## ScAuAg (space group I4mm), (110) slab, d_slab = 5.0 Å
r2SCAN meta-GGA results
density of electronic states g(E) within roughly 0.2 eV on either side of the Fermi level: 0.845 states/eV per atom

## HfMnIrRh (space group F-43m), (110) slab, d_slab = 4.4 Å
DFT-LDA results
computed bandgap energy: 0.0 eV

## InSb3S6 (space group P2_1/m)
PET-OMAD-S+D3(BJ) (machine-learned potential) results
volume per atom: 22 Å^3/atom

## Sc6Pt4AlGa (space group C2/m)
MACE-MPA-0 (machine-learned potential) results
polycrystalline shear wave velocity: 2.179 km/s
θD from the mean sound velocity: 272.5 K

## InGaSTe, Co_Ga in a sheet, 1 out of 9
r²SCAN+rVV10 results
remark: doubtful
work function φ: 5.4 eV

## Y4Rh2Au, (10-11) film, ~12 Å thick, indexed on the ordered crystal's axes, outermost Y replaced by Lu
DFT (PBEsol) results
average distance from each atom to its closest neighbor: 2.795 Å
vertical distance between the top and bottom atoms: 11.10 Å
nearest-neighbour separation between a substitutional atom and the host film: 2.710 Å

## CuNbO3 (space group P-1), (010) slab, d_slab = 13.5 Å
HISS results
computed min. direct gap: 2.835 eV
experimental value: bulk CuNbO3 (C2/m): smallest direct gap 2.09 eV (powder, diffuse reflectance)

## Ta4WC2N3 (space group P3m1), neutral N vacancy (site 3 of 3), 40-atom cell
r2SCAN meta-GGA results
average nearest-neighbor outward relaxation at the defect site: 0.015 Å
largest atomic shift in the host crystal: 0.034 Å

## BiAsS3 (space group Pnma), (001) slab, d_slab = 6.5 Å
r²SCAN+rVV10 results
computed min. direct gap: 1.696 eV

## RbK4CuSb2 (space group R-3m)
r²SCAN+D4 results
average electron effective mass: 0.22 mₑ

## Ba3SrCa2 (space group P4/mmm)
DFT (PBEsol) results
remark: without LO-TO splitting
top zone-centre optical mode: 126 1/cm

## ScAs3S6 (space group P2_1/m), Cl_S (site 2 of 6), 1 out of 24
r²SCAN+D3(BJ) results
lattice parameter along the a axis: 10.76 Å
lattice constant b: 3.591 Å
cell parameter along the c axis: 11.36 Å
average bond length at the dopant site (2 nearest neighbors): 2.568 Å
per-atom volume change ΔV/V0: 0.861 %

## Na3BrI2 (space group Immm), (100) surface, 11.0 Å film
HSE06 hybrid DFT results
valence band maximum below the vacuum level: 6.3 eV

## SrAg3Ga2 (space group P6/mmm)
HSE06 hybrid DFT results
density of electronic states g(E) within roughly 0.4 eV on either side of the Fermi level: 0.389 states/eV per atom

## TiNb2Mn3 (space group P4/mmm), (110) slab, d_slab = 8.5 Å
r2SCAN meta-GGA results
remark: doubtful
density of electronic states g(E) within roughly 0.2 eV on either side of the Fermi level: 0.675 states/eV per atom
spin polarization near the Fermi level: -43.04 %
largest atomic spin magnetic moment: 2.890 Bohr magnetons

## TeAsCl, neutral Te vacancy in a sheet, 36-atom cell
DFT (PBEsol) results
vertical distance between the top and bottom atoms: 3.269 Å
average nearest-neighbor outward relaxation at the defect site: -0.151 Å
largest atomic shift in the host crystal: 0.479 Å

## SrCuO4 (space group P-1), (001) slab, d_slab = 18.4 Å
LDA+U results
work function φ: 5.0 eV

## GaSF, Sn_Ga in a sheet, 1 out of 12
PET-OMat-S (machine-learned potential) results
ΔE_sub: 1.7 eV

## CdHgTe2 (space group Pnma), (001) surface, 18.0 Å film
PET-MAD-S 1.6 (machine-learned potential) results
E_surf: 0.0 J m-2

## K5CoSeO2 (space group P4/mmm), neutral V_O, periodic cell with 36 atoms
r²SCAN+rVV10 results
total spin moment per cell: 8 Bohr magnetons
largest atomic spin magnetic moment: 1.935 Bohr magnetons

## Ta5Sb (space group P2/m)
SevenNet-l3i5 (machine-learned potential) results
remark: doubtful: it relaxed to a cell whose proportions differ from the given one's by over 8%
volume per atom: 19 Å^3/atom

## Mo3Co3Al2 (space group R32), (10-10) slab, d_slab = 10.0 Å
SOGGA results
density of electronic states g(E) within roughly 0.2 eV on either side of the Fermi level: 0.999 states/eV per atom

## ordered W0.0625Mo0.9375 (space group Cmmm), neutral V_Mo (site 1 of 7), periodic cell with 32 atoms
r2SCAN meta-GGA results
density of electronic states g(E) within roughly 0.4 eV on either side of the Fermi level: 0.617 states/eV per atom

## La2Pd3AuSb4 (space group C222), Si_Sb (site 2 of 3), 1 out of 12
r2SCAN meta-GGA results
lattice parameter along the a axis: 6.639 Å
lattice constant b: 6.646 Å
cell parameter along the c axis: 10.44 Å
average bond length at the dopant site (4 nearest neighbors): 2.441 Å
per-atom volume change ΔV/V0: -1.775 %

## KNa2Au3C6 (space group C2/m)
DFT-LDA results
volume per atom: 18 Å^3/atom

## Y2Ga2Se (space group R-3m), Te substituting for Se, 1 in 7
r2SCAN meta-GGA results
density of electronic states g(E) within roughly 0.4 eV on either side of the Fermi level: 0.219 states/eV per atom

## NpH2 (space group Fm-3m), Ti substituting for Np, 1 in 8
r2SCAN meta-GGA results
remark: not the ground state; doubtful: the cells may be in different spin or electronic states, so their differences needn't come from the stated change
ΔE_sub: -0.5 eV

## ordered Zr0.25Ti0.75O2 (space group Pm)
DFT (PBEsol) results
volume per atom: 12 Å^3/atom

## GaAl2PSb2 (space group Imm2)
DFT-LDA results
hole effective mass mh* harmonically averaged over directions: 0.143 mₑ

## dihafnium sulfide (Hf2S) (space group P6_3/mmc), Cd_Hf, 1 out of 16
DFT-LDA results
remark: doubtful: it includes the strain energy of another functional's geometry
ΔE_sub: 1.4 eV

## ferroelectric lithium niobate (space group R3c), Te_Nb, with 12.5% tellurium
DD-RSH-CAM results
remark: doubtful: the run may have ended in a false, metastable or unconverged electronic or spin state
computed largest eigenvalue gap in the neighborhood of the Fermi level: 3.220 eV
computed E_gap (HOMO-LUMO): 0.000 eV
total spin moment per cell: 0.000 Bohr magnetons
largest atomic spin magnetic moment: 0.000 Bohr magnetons
experimental value: LiNbO3 (R3c): optical gap 3.72 eV (single crystal, undoped)

## TiRhP (space group P31m), neutral Rh_Ti, 27-atom supercell, referenced to the pure elements
HSE06 hybrid DFT results
remark: doubtful: it includes the strain energy of another functional's geometry
formation energy: 1.8 eV